Computed values

* P4S4 (space group #4): r2SCAN+D4 calculated density 2.12 g/cm3; vs observed: P4S4 (α, C2/c): density = 2.22 g/cm³ (290 K, monoclinic)
* BBeSc(10-13) surface (space group #194): DFT (r2SCAN) specific surface energy 2.09 J/m²
* Li6OS2 (space group #164): DFT (PBE) calculated density 1.72 g/cm3, cohesive energy 3.53 eV per atom
* La6PdI10 (space group I4/mmm): r2SCAN+rVV10 magnetic moment 0.01 Bohr magnetons per atom
* CsNaS (space group #129): DFT (r2SCAN) calculated density 3.44 g/cm3, energy above the lowest-energy combination of other phases -41 meV per atom, cohesive energy 2.86 eV per atom
* Heusler GaHfNi2: DFT (PBE) mean atomic volume 14.1 A^3/atom; vs observed: volume = 13.81 Å³/atom (diffraction)
* Co2Cs2O5 (space group #66): r2SCAN+rVV10 magnetic moment 0.00 Bohr magnetons per atom
* 2H-TaS2 (space group P63/mmc): r2SCAN+rVV10 mean atomic volume 19.5 A^3/atom; vs observed: volume = 19.18 Å³/atom (diffraction)
* AgBiOTe (space group #129): r2SCAN+rVV10 formation energy -0.66 eV per atom
* F3OTa (space group #63): hybrid DFT (HSE06) calculated energy gap 4.86 eV
* AgF6Rh (space group #148): r2SCAN+rVV10 (remark: the magnetic order is undecided) maximum local moment m_max 0.66 Bohr magnetons, μ_0M_s 0.23 T, magnitude of the spin polarisation P at the Fermi energy 100 %, energy of the lowest non-ferromagnetic order relative to the ferromagnetic state 0.0 meV per magnetic atom
* CaH2HfO4 (space group #43): r2SCAN+rVV10 mean atomic volume 10.4 A^3/atom
* Ba(OH)2·H2O (space group Cm): DFT (r2SCAN) calculated density 3.85 g/cm3, energy above the lowest-energy combination of other phases 34 meV per atom, cohesive energy 4.07 eV per atom; vs observed: Ba(OH)2(H2O) (phase not stated): density = 3.743 g/cm³ (298 K)
* Li2Pt3O7 (space group C2/m): DFT (r2SCAN) magnetic moment 0.00 Bohr magnetons per atom
* Ba2O6VW (space group #225): r2SCAN+U calculated density 7.53 g/cm3, energy above the lowest-energy combination of other phases -13 meV per atom
* Y5Pt2Bi (space group I4/mcm): DFT (r2SCAN) magnetic moment 0.00 Bohr magnetons per atom